Formula  Space group  Case  Theory  Remark  Calculated smallest direct gap [eV]  experiment
half-Heusler ScNiSb  F-43m  +1% biaxial strain in the (111) plane  HSE06 hybrid DFT  -  1.628  -
BN  P-6m2, no. 187  +3% biaxial strain in the (0001) plane  PBE0@PBE  -  6.275  BN (hexagonal layered, P63/mmc): smallest direct gap 6.36 eV (film, 300 K, photocurrent excitation spectroscopy)
Zn2SSe  P-4m2  -  PBE0@PBE  -  3.490  -
LiC  Immm, no. 71  +0.8% biaxial strain in the (001) plane  r2SCAN meta-GGA  -  3.867  -
CaF2  Fm-3m  -1% biaxial strain in the (001) plane  HSE06 hybrid DFT  -  9.806  unstrained CaF2 (fluorite, Fm-3m): smallest direct gap 11.7 eV (single crystal, Γ15-Γ1 interband transition, above exciton peak, reflection spectra)
ZnTe  F-43m, no. 216  -  revPBE  -  1.481  band gap 2.26 eV
rock-salt LiF  -  -  GW (G0W0@PBE)  -  13.55  band gap 14.0 eV (rock-salt, approximate)
GeSiC2  R3m, no. 160  -3.6% biaxial strain in the (11-20) plane  GFN1-xTB (tight binding)  -  1.928  -
CuAu-ordered GaAlN2  P-4m2, no. 115  +1.6% biaxial strain in the (001) plane  HSE06 hybrid DFT  -  4.101  -
HfSiC2  P3m1, no. 156  +1% uniaxial strain along [1-100]  rSCAN  -  1.748  -
rutile SnO2  -  +3% biaxial strain in the (001) plane  revPBE+D3(BJ)  doubtful: the gap is so narrow that the bands may be crossed or inverted  0.125  unstrained SnO2 (P42/mnm): band gap 3.5 eV (approximate)
zinc-blende CdS  F-43m, no. 216  +3.6% uniaxial strain along [111], other dimensions held  GW (G0W0@PBE)  -  1.764  unstrained CdS (zincblende, F-43m): band gap 2.4 eV (300 K, direct)
Li2SiO3  Cmc21, no. 36  -  HSE06 hybrid DFT  -  7.421  -
InAlP2  P-4m2  on the lattice of GaAlP2  vdW-DF-C09  -  1.774  Al0.5In0.5P (alloy, F-43m): smallest direct gap 2.61 eV (film, 6e+17 carriers per cm³, p-type cladding layer in laser structure, photoreflectance)
B3 AlAs  -  -1.6% uniaxial strain along [001]  GW (G0W0@PBE)  -  2.925  unstrained AlAs (zincblende, F-43m): smallest direct gap 3.0 eV
RbScS2  R-3m, no. 166  -  HSE06 hybrid DFT  -  3.728  -
rock-salt BaS  Fm-3m, no. 225  +0.75% biaxial strain in the (111) plane  PBE0  -  4.144  unstrained BaS (NaCl type, Fm-3m): smallest direct gap 3.94 eV (single crystal, 2 K, direct gap at X point)
antifluorite Li2Te  Fm-3m  +2.4% uniaxial strain along [111], other dimensions held  GW (G0W0@PBE)  -  4.491  -
Ba2ZnWO6  Fm-3m, no. 225  -  GLLB-SC  -  5.223  -
wurtzite ZnS  -  at 2.5 GPa  GW (G0W0@PBE)  -  3.584  ZnS (2H, P63mc) at ambient pressure: band gap 3.91 eV (2 K, gap at Gamma)
ScAgSe2  P-3m1, no. 164  -  B3LYP  -  2.220  -
K2Te  Fm-3m  at 3 GPa  GW (G0W0@PBE)  -  4.238  -
cubic BaF2  -  -  GW (G0W0@PBE)  -  9.831  smallest direct gap 11.0 eV (far-UV reflectance)
MgO  Fm-3m, no. 225  -3.6% biaxial strain in the (111) plane  GW (G0W0@PBE)  -  7.707  unstrained MgO (magnesia, Fm-3m): band gap 7.8 eV